| Crystal | Space group | Case | Functional | Calculated direct band gap [eV] | lab value |
|---|---|---|---|---|---|
| orthorhombic Ba2In2O5 | - | - | r²SCAN+D4 | 1.418 | optical gap 2.94 eV (at an unstated temperature, by diffuse reflectance spectroscopy, on a polycrystal) |
| barium strontium oxide (Ba3SrO4) | Cmmm | - | LDA (VWN) | 1.959 | - |
| indium aluminum selenide (InAl2Se3) | C2/m | - | r²SCAN+D3(BJ) | 2.022 | - |
| gallium aluminum nitride (Ga4AlN5) | I-4m2 | at 2 GPa | GGA-PBEsol | 2.171 | Al0.2Ga0.8N (alloy, P63mc): band gap 3.81 eV (film, photoluminescence peak) |